K<sub>2</sub>Au<sub>4</sub>AsP (C2) (ordered, space group I-4) was studied in MACE-MPA-0 (machine-learned potential) (remark: doubtful), where its atomic volume equals 32.0 Å3/atom. C<sub>4</sub>H<sub>20</sub>B<sub>4</sub>Cl<sub>2</sub>N<sub>2</sub>O<sub>6</sub> (P-1) (under 2 GPa pressure) was studied in HSE06+D3, where its atomic volume equals 8.4 Å3/atom. Within r2SCAN, KAg<sub>3</sub>ZrSe<sub>2</sub>S<sub>2</sub> (Cmm2) (+3% equibiaxial strain in (001)) is found to have an atomic volume of 29.0 Å3/atom. Ca3Sc4O9 (R3) was studied in PBEsol, where its atomic volume equals 12.8 Å3/atom. MgZr<sub>2</sub>Mo (P4/mmm) (ε_[001] = +2.25%, uniaxial) was studied in r2SCAN+rVV10, where its atomic volume equals 20.6 Å3/atom. Sc<sub>4</sub>AsS<sub>4</sub> (C2/m) was studied in PBEsol, where its atomic volume equals 19.6 Å3/atom. Within PET-MAD-S 1.6 (machine-learned potential), Pb4ZnSe5 (R-3m) is found to have an atomic volume of 27.1 Å3/atom. Within PET-OMat-S (machine-learned potential), LaRhSi<sub>2</sub> (Cmcm) is found to have an atomic volume of 19.4 Å3/atom. Ga<sub>3</sub>Al<sub>3</sub>As<sub>2</sub>Sb<sub>4</sub> (P3m1) (-0.8% equibiaxial strain in (10-10)) was studied in PBEsol, where its atomic volume equals 26.7 Å3/atom. Within PET-OMat-S (machine-learned potential), SnCu2SeS2 (C2/m) (remark: doubtful: it relaxed to a cell whose proportions differ from the given one's by over 8%) is found to have an atomic volume of 21.7 Å3/atom. VNi (P4/mmm) (ε_[001] = +1%, uniaxial) was studied in TM, where its atomic volume equals 11.7 Å3/atom. Within r2SCAN, BaCaCdSb2 (Cmc21) (+2% uniaxial strain along [100]) is found to have an atomic volume of 33.8 Å3/atom. Within r2SCAN, V<sub>2</sub>Pt<sub>3</sub>Zn (P4/mmm) (-1.6% equibiaxial strain in (110)) is found to have an atomic volume of 13.9 Å3/atom. Within r2SCAN, Zr<sub>3</sub>Pd<sub>4</sub>Sb<sub>4</sub> (I-42m) is found to have an atomic volume of 22.9 Å3/atom. Within r2SCAN+SOC, Pt<sub>2</sub>AgAuGa<sub>4</sub> (Pm) is found to have an atomic volume of 16.7 Å3/atom. Yb<sub>4</sub>SiSe<sub>3</sub> (Pmmm) was studied in PBEsol, where its atomic volume equals 23.5 Å3/atom. In the lab, C8H4Cl2N2 (C2/c) at ambient pressure shows a volume of 12.25 Å³/atom (120 K, diffraction). Within rVV10, C<sub>8</sub>H<sub>4</sub>Cl<sub>2</sub>N<sub>2</sub> (C2/c) (under 4 GPa pressure) is found to have an atomic volume of 10.1 Å3/atom. Experimentally, TiC (Fm-3m) at ambient pressure has a volume of 10.13 Å³/atom (diffraction). TiC (P6<sub>3</sub>/mmc) (under 2 GPa pressure) was studied in PET-OMAD-S (machine-learned potential), where its atomic volume equals 10.4 Å3/atom. WSbBi (I4/mmm) (-0.8% uniaxial strain along [001]) was studied in rev-vdW-DF2, where its atomic volume equals 25.4 Å3/atom. TaCo<sub>4</sub>Cu (F-43m) (+1.5% equibiaxial strain in (001)) was studied in PET-OMat-S (machine-learned potential), where its atomic volume equals 12.2 Å3/atom. Experimentally, unstrained ScNi2 (Fd-3m) has a volume of 13.84 Å³/atom (diffraction). Within r2SCAN, C15 ScNi<sub>2</sub> (ε_[001] = +1%, uniaxial) is found to have an atomic volume of 13.4 Å3/atom. Measurements on unstrained HfO2 (Pbca) find a volume of 11.04 Å³/atom (diffraction). orthorhombic-I HfO2 (Pbca) (+1% uniaxial strain along [100]) was studied in PET-OMAD-S (machine-learned potential), where its atomic volume equals 10.9 Å3/atom. TaTiP (Pnma) was studied in r2SCAN, where its atomic volume equals 14.8 Å3/atom. BaCo<sub>2</sub>Si (P6<sub>3</sub>/mmc) (-1.2% equibiaxial strain in (0001)) was studied in r2SCAN (remark: doubtful), where its atomic volume equals 20.4 Å3/atom. Within HSE06, SrCu<sub>2</sub>O<sub>2</sub> (I4<sub>1</sub>/amd) is found to have an atomic volume of 14.9 Å3/atom. Cu3InS6 (Cmmm) was studied in MS-B86bl, where its atomic volume equals 18.5 Å3/atom. Y<sub>4</sub>Au<sub>2</sub>InGa (R-3m) was studied in PET-OMat-S (machine-learned potential), where its atomic volume equals 24.4 Å3/atom. HfTi2PdNi3P4 (Pm) was studied in HSE03, where its atomic volume equals 14.1 Å3/atom. Within HSE06+D3, MoSe<sub>2</sub> (P-6m2) (under 2 GPa pressure) is found to have an atomic volume of 19.8 Å3/atom. Within rev-vdW-DF2, NbSnSe4 (C2/m) is found to have an atomic volume of 24.5 Å3/atom. CdMoN2 (P63mc) was studied in BLYP, where its atomic volume equals 12.9 Å3/atom. Within PBEsol, Fe<sub>4</sub>Pt<sub>3</sub>Ni (C2/m) is found to have an atomic volume of 12.8 Å3/atom.